Computed values

| Formula | Space group | System | Theory | Remark | Result | experiment |
|---|---|---|---|---|---|---|
| ordered Sb₂S₁.₅SeTe₀.₅ | P3m1, No. 156 | - | rev-vdW-DF2 | - | crystal density 5.329 g/cm³; ⟨d_NN⟩ 2.818 Å; lattice parameter along the a axis 4.017 Å; c lattice constant 19.37 Å; average Sb-site bond length (first coordination sphere) 2.852 Å | - |
| SnCoCuTe₄ | Imma, No. 74 | - | r2SCAN+rVV10 | - | electronic density of states near the Fermi level (within about 0.4 eV) 0.373 states/eV per atom | - |
| C₂₂H₁₈O₂ | P-1, No. 2 | at 1 GPa | HSE06+D3(BJ) | doubtful: the cell isn't fully relaxed | volume 9 Å3/atom | C22H18O2 (P-1) at ambient pressure: volume 9.35 Å³/atom (100 K, diffraction) |
| PtNiSi₄ | P2₁2₁2, No. 18 | on the lattice of NiPtGe4 | SCAN | - | calculated VBM–CBM gap 0.0 eV | - |
| Pd₉CoMn₂ | I4/mmm, No. 139 | I4/mmm order with 56% unlike pairs | DFT-r2SCAN | - | magnetic moment 1.1 μ_B/atom | - |
| Ni₂MnZr₂ | Immm, No. 71 | - | DFT-PBEsol | - | R(589 nm) 60.92 %; refractive index at 589 nm 3.060; imaginary part of the refractive index at 589 nm 3.852; refractive index at 193 nm 1.007; imaginary part of the refractive index at 193 nm 2.182 | - |
| Al₅PtCo₂Ir₂ | C2/m, No. 12 | - | DFT-r2SCAN | doubtful: it includes the strain energy of another functional's geometry | formation energy per atom -0.8 eV per atom | - |
| Pb₄SiC₅ | R3m, No. 160 | - | DFT (LDA) | - | electronic density of states near the Fermi level (within about 0.2 eV) 0.395 states/eV per atom | - |
| Cu₂W₃Ta | Cmmm, No. 65 | - | optPBE-vdW | - | electronic density of states near the Fermi level (within about 0.2 eV) 0.699 states/eV per atom | - |
| C₃H₇PO₂ | P-1, No. 2 | at 4 GPa | r2SCAN+D3(BJ) | - | m_e* 3.49 m₀ | - |
| Fe2CoNiB4 | Amm2 | -1% biaxial strain in the (010) plane | DFT-r2SCAN | - | magnetic moment 0.2 μ_B/atom | - |
| LuFeZn4 | F-43m | - | HISS | - | volume 16 Å3/atom | - |